Simulation summary

compound & symmetry & functional & energy of formation [eV/atom] & expt. \\
\hline
Ag2ZrO3 & C2/m & r²SCAN & -1.89 & - \\
Ag8PbMg16CdGa6S32 & P1 & r2SCANh & -1.13 & - \\
Ta$_2$Sb & P4/nmm, no. 129 & r²SCAN & -0.12 & - \\
Ce4PdO9 & Fmmm & r²SCAN & -3.23 & - \\
GaCl$_2$F & P-1, no. 2 & r2SCAN+rVV10 & -1.85 & - \\
LiCaB$_9$ & C2/m, no. 12 & r²SCAN & -0.39 & - \\
TeS & P3$_2$21, no. 154 & HSE06+D3 & 0.06 & - \\
Rh11PdIn20Ga4Te4 & Amm2 & r²SCAN & -0.44 & - \\
SrPdO3 & Pnma & r2SCAN+rVV10 & -1.69 & - \\
Ti$_2$P$_3$ & P6$_3$/mmc, no. 194 & r²SCAN & -0.84 & - \\
CuGe4Te4 & P-43m & r²SCAN & 0.14 & - \\
Ca$_7$Ag$_{24}$AuF$_{48}$ & Cmm2, no. 35 & r²SCAN & -1.95 & - \\
ordered Hf$_{0.75}$Zr$_{0.25}$O$_2$ & P-1, no. 2 & r2SCAN+rVV10 & -3.85 & - \\
Fe$_2$Cr$_2$O$_9$ & C2/c, no. 15 & r2SCAN+U+rVV10 & -1.51 & - \\
ordered Sr$_{0.2}$Ca$_{0.8}$O & C2/m, no. 12 & r²SCAN & -3.15 & - \\
ScTiCo2Si2 & P21/c & r²SCAN & -0.76 & - \\
bismuth tungstate & P2$_1$2$_1$2$_1$, no. 19 & HSE06 & -1.59 & Bi2WO6 (Pca21): formation enthalpy -1441 kJ/mol (oxide-melt solution calorimetry) \\
Ca$_{15}$GeSe$_6$S$_{10}$ & Im-3m, no. 229 & r2SCAN+rVV10 & -2.28 & - \\
TlCa$_3$InTe$_4$ & P4/nmm, no. 129 & r²SCAN & -1.32 & - \\
Cs10LiBiCu4Nb4Te20 & C2 & r2SCAN+rVV10 & -0.81 & - \\
Ba12SrO6(O2)7 & I4mm & r²SCAN & -2.33 & - \\
Cd$_2$P$_3$Cl & C2/c, no. 15 & r2SCAN+rVV10 & -0.50 & - \\
NiIn$_3$ & P4/nmm, no. 129 & r²SCAN & -0.13 & - \\
La4AcNi2Pd2In & Pmmm & r²SCAN & -0.52 & - \\
AgOsO$_3$ & F-43m, no. 216 & r²SCAN & -0.81 & - \\
CsCoZr$_3$SiS$_3$ & R-3m, no. 166 & r²SCAN & -1.37 & - \\
NaLiCdTe2 & Cmc21 & r2SCAN+rVV10 & -0.88 & - \\
Ba$_3$IrC & Pmmm, no. 47 & r²SCAN & -0.16 & - \\
La$_3$SbN & R-3m, no. 166 & r²SCAN & -1.24 & - \\
ordered Rb$_{3.5}$Li$_{0.5}$Hf$_{11}$Te$_{24}$ & P1, no. 1 & r2SCAN+rVV10 & -1.01 & - \\
Hf$_2$GeSb & P6$_3$/mmc, no. 194 & r²SCAN & -0.70 & - \\
Sc$_{2}$HgS$_{4}$ & Fd$\bar{3}$m, no. 227 & r2SCAN+rVV10 & -1.66 & - \\